First-principles data

Q: What does Boltzmann equation in r2SCAN+rVV10 give for coesite (silicon dioxide)?
A: The share of the lattice thermal conductivity that is tunnelling between modes at 300 K by the Boltzmann equation in r2SCAN is 7.48 %, the ratio of the best direction's lattice thermal conductivity to the worst's at 300 K by the Boltzmann equation in r2SCAN is 1.58, the lattice thermal conductivity in its worst direction at 300 K by the Boltzmann equation in r2SCAN is 6.61 W/(m K), the mean width of the phonons, as a share of their frequency, at 300 K by the Boltzmann equation in r2SCAN is 1.23 % and the mean lattice thermal conductivity in r2SCAN with dispersion forces at 300 K is 8.28 W/(m K).
In the lab, SiO2 (amorphous, fused quartz glass) shows a thermal conductivity of 1.4 W/(m K).

Q: What does Boltzmann equation in r2SCAN give for defect chalcopyrite zinc gallium selenide?
A: The share of the lattice thermal conductivity that is tunnelling between modes at 300 K by the Boltzmann equation in r2SCAN is 0.66 %, the ratio of the best direction's lattice thermal conductivity to the worst's at 300 K by the Boltzmann equation in r2SCAN is 1.38, the lattice thermal conductivity in its worst direction at 300 K by the Boltzmann equation in r2SCAN is 7.80 W/(m K), the mean width of the phonons, as a share of their frequency, at 300 K by the Boltzmann equation in r2SCAN is 0.69 %, the mean lattice thermal conductivity at 300 K by the Boltzmann equation in r2SCAN is 8.80 W/(m K) and the mean lattice thermal conductivity in r2SCAN at 300 K in grains of 20 nm is 2 W/(m K).

Q: What does Boltzmann equation in r2SCAN give for α-calcium fluoride?
A: The share of the lattice thermal conductivity that is tunnelling between modes at 300 K by the Boltzmann equation in r2SCAN is 5.00 %, the ratio of the best direction's lattice thermal conductivity to the worst's at 300 K by the Boltzmann equation in r2SCAN is 1.00, the lattice thermal conductivity in its worst direction at 300 K by the Boltzmann equation in r2SCAN is 10.93 W/(m K), the mean width of the phonons, as a share of their frequency, at 300 K by the Boltzmann equation in r2SCAN is 2.60 %, the mean lattice thermal conductivity at 300 K by the Boltzmann equation in r2SCAN is 10.93 W/(m K) and the mean lattice thermal conductivity in r2SCAN at 300 K in grains of 20 nm is 6.5 W/(m K).
In experiments on it, the thermal conductivity is 10 W/(m K) (295 K).

Q: What does Boltzmann equation in r2SCAN give for YScO4 (Cm)?
A: The share of the lattice thermal conductivity that is tunnelling between modes at 300 K by the Boltzmann equation in r2SCAN is 1.82 %, the ratio of the best direction's lattice thermal conductivity to the worst's at 300 K by the Boltzmann equation in r2SCAN is 1.23, the lattice thermal conductivity in its worst direction at 300 K by the Boltzmann equation in r2SCAN is 11.11 W/(m K), the mean width of the phonons, as a share of their frequency, at 300 K by the Boltzmann equation in r2SCAN is 1.57 % and the mean lattice thermal conductivity in r2SCAN at 300 K is 12.34 W/(m K).

Q: What does Boltzmann equation in r2SCAN give for Cu2In2TeS3 (C2)?
A: The share of the lattice thermal conductivity that is tunnelling between modes at 300 K by the Boltzmann equation in r2SCAN is 1.51 %, the ratio of the best direction's lattice thermal conductivity to the worst's at 300 K by the Boltzmann equation in r2SCAN is 1.11, the lattice thermal conductivity in its worst direction at 300 K by the Boltzmann equation in r2SCAN is 5.96 W/(m K), the mean width of the phonons, as a share of their frequency, in r2SCAN at 300 K is 2.5 % and the mean lattice thermal conductivity in r2SCAN at 300 K is 6.27 W/(m K).

Task: estimate the Boltzmann equation in r2SCAN result for MoAl2O6 (P42/mnm).
Answer: share of the lattice thermal conductivity that is tunnelling between modes at 300 K by the Boltzmann equation in r2SCAN 6.84 %, ratio of the best direction's lattice thermal conductivity to the worst's at 300 K by the Boltzmann equation in r2SCAN 1.23, lattice thermal conductivity in its worst direction at 300 K by the Boltzmann equation in r2SCAN 9.79 W/(m K), mean width of the phonons, as a share of their frequency, at 300 K by the Boltzmann equation in r2SCAN 2.13 % and mean lattice thermal conductivity in r2SCAN at 300 K 11.29 W/(m K)

Task: estimate the Boltzmann equation in r2SCAN result for Ga2Zn3Se6 (R3).
Answer: share of the lattice thermal conductivity that is tunnelling between modes at 300 K by the Boltzmann equation in r2SCAN 1.72 %, ratio of the best direction's lattice thermal conductivity to the worst's at 300 K by the Boltzmann equation in r2SCAN 1.18, lattice thermal conductivity in its worst direction at 300 K by the Boltzmann equation in r2SCAN 5.74 W/(m K), mean width of the phonons, as a share of their frequency, at 300 K by the Boltzmann equation in r2SCAN 1.28 %, mean lattice thermal conductivity at 300 K by the Boltzmann equation in r2SCAN 6.09 W/(m K) and mean lattice thermal conductivity in r2SCAN at 300 K in grains of 20 nm 1.31 W/(m K)

Task: estimate the Boltzmann equation in r2SCAN+rVV10 result for SnIn2ZnP4 (I-42m).
Answer: share of the lattice thermal conductivity that is tunnelling between modes at 300 K by the Boltzmann equation in r2SCAN 0.18 %, ratio of the best direction's lattice thermal conductivity to the worst's at 300 K by the Boltzmann equation in r2SCAN 1.00, lattice thermal conductivity in its worst direction at 300 K by the Boltzmann equation in r2SCAN 39.70 W/(m K), mean width of the phonons, as a share of their frequency, at 300 K by the Boltzmann equation in r2SCAN 0.33 % and mean lattice thermal conductivity at 300 K by the Boltzmann equation in r2SCAN 39.73 W/(m K)

Q: What does Boltzmann equation in r2SCAN give for ZnHg2S3 (Cmc21)?
A: The share of the lattice thermal conductivity that is tunnelling between modes at 300 K by the Boltzmann equation in r2SCAN is 15.14 %, the ratio of the best direction's lattice thermal conductivity to the worst's at 300 K by the Boltzmann equation in r2SCAN is 1.60, the lattice thermal conductivity in its worst direction at 300 K by the Boltzmann equation in r2SCAN is 0.63 W/(m K), the mean width of the phonons, as a share of their frequency, at 300 K by the Boltzmann equation in r2SCAN is 4.73 % and the mean lattice thermal conductivity in r2SCAN at 300 K is 0.77 W/(m K).

Q: What does Boltzmann equation in r2SCAN give for GaSiO3 (P-31m)?
A: The share of the lattice thermal conductivity that is tunnelling between modes at 300 K by the Boltzmann equation in r2SCAN is 1.00 %, the ratio of the best direction's lattice thermal conductivity to the worst's at 300 K by the Boltzmann equation in r2SCAN is 1.66, the lattice thermal conductivity in its worst direction at 300 K by the Boltzmann equation in r2SCAN is 30.01 W/(m K), the mean width of the phonons, as a share of their frequency, at 300 K by the Boltzmann equation in r2SCAN is 0.70 % and the mean lattice thermal conductivity in r2SCAN at 300 K is 43.1 W/(m K).

Task: estimate the Boltzmann equation in r2SCAN result for CaSO3 (Pnma).
Answer: share of the lattice thermal conductivity that is tunnelling between modes at 300 K by the Boltzmann equation in r2SCAN 15.45 %, ratio of the best direction's lattice thermal conductivity to the worst's at 300 K by the Boltzmann equation in r2SCAN 1.27, lattice thermal conductivity in its worst direction at 300 K by the Boltzmann equation in r2SCAN 2.57 W/(m K), mean width of the phonons, as a share of their frequency, at 300 K by the Boltzmann equation in r2SCAN 3.48 % and mean lattice thermal conductivity in r2SCAN at 300 K 2.81 W/(m K)

Task: estimate the Boltzmann equation in r2SCAN+rVV10 result for B8 magnesium telluride.
Answer: share of the lattice thermal conductivity that is tunnelling between modes at 300 K by the Boltzmann equation in r2SCAN 4.57 %, ratio of the best direction's lattice thermal conductivity to the worst's at 300 K by the Boltzmann equation in r2SCAN 1.49, lattice thermal conductivity in its worst direction at 300 K by the Boltzmann equation in r2SCAN 2.52 W/(m K), mean width of the phonons, as a share of their frequency, at 300 K by the Boltzmann equation in r2SCAN 4.62 % and mean lattice thermal conductivity in r2SCAN with dispersion forces at 300 K 2.93 W/(m K)

Q: What does Boltzmann equation in r2SCAN+rVV10 give for ordered CdGeAs1.5P0.5 (C2)?
A: The share of the lattice thermal conductivity that is tunnelling between modes at 300 K by the Boltzmann equation in r2SCAN is 0.87 %, the ratio of the best direction's lattice thermal conductivity to the worst's at 300 K by the Boltzmann equation in r2SCAN is 1.07, the lattice thermal conductivity in its worst direction at 300 K by the Boltzmann equation in r2SCAN is 6.85 W/(m K), the mean width of the phonons, as a share of their frequency, at 300 K by the Boltzmann equation in r2SCAN is 1.20 % and the mean lattice thermal conductivity in r2SCAN with dispersion forces at 300 K is 7.16 W/(m K).

Q: What does Boltzmann equation in r2SCAN+rVV10 give for silicon monotelluride (Cmc21)?
A: The share of the lattice thermal conductivity that is tunnelling between modes at 300 K by the Boltzmann equation in r2SCAN is 0.25 %, the ratio of the best direction's lattice thermal conductivity to the worst's at 300 K by the Boltzmann equation in r2SCAN is 8.81, the lattice thermal conductivity in its worst direction at 300 K by the Boltzmann equation in r2SCAN is 1.58 W/(m K), the mean width of the phonons, as a share of their frequency, at 300 K by the Boltzmann equation in r2SCAN is 0.77 % and the mean lattice thermal conductivity in r2SCAN with dispersion forces at 300 K is 9.56 W/(m K).

Q: What does Boltzmann equation in r2SCAN give for LaBa2SbO6 (R-3)?
A: The share of the lattice thermal conductivity that is tunnelling between modes at 300 K by the Boltzmann equation in r2SCAN is 29.95 %, the ratio of the best direction's lattice thermal conductivity to the worst's at 300 K by the Boltzmann equation in r2SCAN is 1.05, the lattice thermal conductivity in its worst direction at 300 K by the Boltzmann equation in r2SCAN is 1.13 W/(m K), the mean width of the phonons, as a share of their frequency, in r2SCAN at 300 K is 5.1 % and the mean lattice thermal conductivity at 300 K by the Boltzmann equation in r2SCAN is 1.15 W/(m K).

Q: What does Boltzmann equation in r2SCAN+rVV10 give for In2GeS (I-42d)?
A: The share of the lattice thermal conductivity that is tunnelling between modes at 300 K by the Boltzmann equation in r2SCAN is 1.48 %, the ratio of the best direction's lattice thermal conductivity to the worst's at 300 K by the Boltzmann equation in r2SCAN is 1.07, the lattice thermal conductivity in its worst direction at 300 K by the Boltzmann equation in r2SCAN is 8.00 W/(m K), the mean width of the phonons, as a share of their frequency, at 300 K by the Boltzmann equation in r2SCAN is 0.88 % and the mean lattice thermal conductivity in r2SCAN with dispersion forces at 300 K is 8.38 W/(m K).

Task: estimate the Boltzmann equation in r2SCAN result for Y2BaS4 (Pnma).
Answer: share of the lattice thermal conductivity that is tunnelling between modes at 300 K by the Boltzmann equation in r2SCAN 7.00 %, ratio of the best direction's lattice thermal conductivity to the worst's at 300 K by the Boltzmann equation in r2SCAN 2.07, lattice thermal conductivity in its worst direction at 300 K by the Boltzmann equation in r2SCAN 2.30 W/(m K), mean width of the phonons, as a share of their frequency, at 300 K by the Boltzmann equation in r2SCAN 1.60 % and mean lattice thermal conductivity in r2SCAN at 300 K 3.14 W/(m K)

Q: What does Boltzmann equation in r2SCAN+rVV10 give for ordered Cs1.5Na0.5S (Ibam)?
A: The share of the lattice thermal conductivity that is tunnelling between modes at 300 K by the Boltzmann equation in r2SCAN is 19.58 %, the ratio of the best direction's lattice thermal conductivity to the worst's at 300 K by the Boltzmann equation in r2SCAN is 1.82, the lattice thermal conductivity in its worst direction at 300 K by the Boltzmann equation in r2SCAN is 0.51 W/(m K), the mean width of the phonons, as a share of their frequency, at 300 K by the Boltzmann equation in r2SCAN is 5.18 % and the mean lattice thermal conductivity at 300 K by the Boltzmann equation in r2SCAN is 0.67 W/(m K).

Q: What does Boltzmann equation in r2SCAN+rVV10 give for Cd2HgCaSe4 (I-42m)?
A: The share of the lattice thermal conductivity that is tunnelling between modes at 300 K by the Boltzmann equation in r2SCAN is 18.70 %, the ratio of the best direction's lattice thermal conductivity to the worst's at 300 K by the Boltzmann equation in r2SCAN is 1.16, the lattice thermal conductivity in its worst direction at 300 K by the Boltzmann equation in r2SCAN is 0.57 W/(m K), the mean width of the phonons, as a share of their frequency, at 300 K by the Boltzmann equation in r2SCAN is 4.67 % and the mean lattice thermal conductivity at 300 K by the Boltzmann equation in r2SCAN is 0.63 W/(m K).

Q: What does Boltzmann equation in r2SCAN give for CdInSbTe (R3m)?
A: The share of the lattice thermal conductivity that is tunnelling between modes at 300 K by the Boltzmann equation in r2SCAN is 0.86 %, the ratio of the best direction's lattice thermal conductivity to the worst's at 300 K by the Boltzmann equation in r2SCAN is 1.05, the lattice thermal conductivity in r2SCAN at 300 K in the worst direction is 5.80 W/(m K), the mean width of the phonons, as a share of their frequency, at 300 K by the Boltzmann equation in r2SCAN is 1.59 % and the mean lattice thermal conductivity at 300 K by the Boltzmann equation in r2SCAN is 5.98 W/(m K).

Task: estimate the Boltzmann equation in r2SCAN result for β-NaVO3 (Pnma).
Answer: share of the lattice thermal conductivity that is tunnelling between modes at 300 K by the Boltzmann equation in r2SCAN 19.23 %, ratio of the best direction's lattice thermal conductivity to the worst's at 300 K by the Boltzmann equation in r2SCAN 4.16, lattice thermal conductivity in its worst direction at 300 K by the Boltzmann equation in r2SCAN 0.95 W/(m K), mean width of the phonons, as a share of their frequency, at 300 K by the Boltzmann equation in r2SCAN 5.25 % and mean lattice thermal conductivity in r2SCAN at 300 K 2.05 W/(m K)

Q: What does Boltzmann equation in r2SCAN give for Al2C3N6 (R-3c)?
A: The share of the lattice thermal conductivity that is tunnelling between modes at 300 K by the Boltzmann equation in r2SCAN is 4.76 %, the ratio of the best direction's lattice thermal conductivity to the worst's at 300 K by the Boltzmann equation in r2SCAN is 1.50, the lattice thermal conductivity in its worst direction at 300 K by the Boltzmann equation in r2SCAN is 12.59 W/(m K), the mean width of the phonons, as a share of their frequency, at 300 K by the Boltzmann equation in r2SCAN is 1.11 % and the mean lattice thermal conductivity in r2SCAN at 300 K is 14.68 W/(m K).

Task: estimate the Boltzmann equation in r2SCAN result for chalcopyrite CdGeP2 (I-42d).
Answer: share of the lattice thermal conductivity that is tunnelling between modes at 300 K by the Boltzmann equation in r2SCAN 1.00 %, ratio of the lattice thermal conductivity in r2SCAN at 300 K in the best direction to that in the worst 1, lattice thermal conductivity in r2SCAN at 300 K in the worst direction 13.97 W/(m K), mean width of the phonons, as a share of their frequency, in r2SCAN at 300 K 0.7 % and mean lattice thermal conductivity at 300 K by the Boltzmann equation in r2SCAN 13.97 W/(m K)
Experiment gives it a thermal conductivity of 11 W/(m K) (chalcopyrite, 300 K).

Task: estimate the Boltzmann equation in r2SCAN result for LiVO3 (P21/c).
Answer: share of the lattice thermal conductivity that is tunnelling between modes at 300 K by the Boltzmann equation in r2SCAN 42.26 %, ratio of the best direction's lattice thermal conductivity to the worst's at 300 K by the Boltzmann equation in r2SCAN 1.97, lattice thermal conductivity in its worst direction at 300 K by the Boltzmann equation in r2SCAN 1.17 W/(m K), mean width of the phonons, as a share of their frequency, at 300 K by the Boltzmann equation in r2SCAN 7.57 % and mean lattice thermal conductivity in r2SCAN at 300 K 1.62 W/(m K)